{"formula": "AgNbMoO6", "sg": "P-31c", "xc": "r²SCAN", "electrons per atom (filled shells, Ag 4d)": 9.8, "band centre from the valence band top (filled shells, Ag 4d) [eV]": -1.57, "electrons per atom (filled shells, Nb 4d)": 2.5, "band centre from the valence band top (filled shells, Nb 4d) [eV]": -5.11, "electrons per atom (filled shells, Mo 4d)": 3.3, "band centre from the valence band top (filled shells, Mo 4d) [eV]": -5.61}
{"formula": "hexagonal AlCu3Zr2", "sg": "P6_3/mmc", "xc": "r²SCAN", "states at the Fermi level [per eV per atom]": 0.65}
{"formula": "π-phase Al9FeMg3Si5", "xc": "r²SCAN", "volume [Å³/atom]": 16.4, "observed": "volume 16.80 Å³/atom (diffraction)"}
{"formula": "tetragonal Ge2Ni9S2", "sg": "I-4m2", "xc": "r²SCAN", "remark": "metallic, and in good metals electrons carry most of the heat", "electronic thermal conductivity by Wiedemann Franz at 300 K [W/(m K)]": 13, "bulk over shear modulus": 2.51, "longitudinal sound speed [km/s]": 5.86, "transverse sound speed [km/s]": 2.99, "mean sound speed [km/s]": 3.35, "Debye temperature [K]": 436, "minimum lattice thermal conductivity [W/(m K)]": 1.3}
{"formula": "hexagonal As2CoHf3Ti3", "sg": "P-62m", "xc": "r²SCAN", "absorption of a small sphere in water (400 to 700 nm) [μm²/μm³]": 13, "absorption of a small sphere in water (700 to 1350 nm) [μm²/μm³]": 4.6}
{"formula": "orthorhombic AuLa2Te", "sg": "Cmcm", "xc": "r²SCAN+rVV10", "reflectance (450 nm) [%]": 22, "reflectance (550 nm) [%]": 29, "reflectance (633 nm) [%]": 41, "reflectance (650 nm) [%]": 43}
{"formula": "orthorhombic Ag4Dy3Sn4", "sg": "Immm", "case": "119Sn Mössbauer effect", "xc": "r²SCAN", "mean isomer shift against CaSnO3 or SnO2 [mm/s]": 1.71}
{"formula": "rhombohedral PdRh4Ru2", "sg": "R-3m", "xc": "r²SCAN", "states at the Fermi level per eV per atom of its element (Ru 4d)": 1.05, "states at the Fermi level per eV per atom of its element (Rh 4d)": 0.92, "states at the Fermi level per eV per atom of its element (Pd 4d)": 0.74}
{"formula": "tetragonal Ba2In", "sg": "I4/mmm", "xc": "r²SCAN", "bulk modulus [GPa]": 14}
{"formula": "tetragonal CrPPd4Pt", "sg": "P4/mmm", "xc": "r²SCAN", "plasma frequency [eV]": 4.10, "rms Fermi velocity [×10⁵ m/s]": 4.96, "resistivity times mean free path [×10⁻¹⁶ Ω m²]": 16.1, "lowest plasma frequency [eV]": 3.87, "highest plasma frequency [eV]": 4.21, "resistivity times mean free path along best axis [×10⁻¹⁶ Ω m²]": 15.0}
{"formula": "trigonal AgPdPt", "sg": "P3m1", "xc": "r²SCAN", "interband ε2 (3 eV)": 10, "interband ε2 (5 eV)": 4.8}
{"formula": "EuAsO2I", "sg": "P21/m", "xc": "r²SCAN", "magnetisation [T]": 0.73}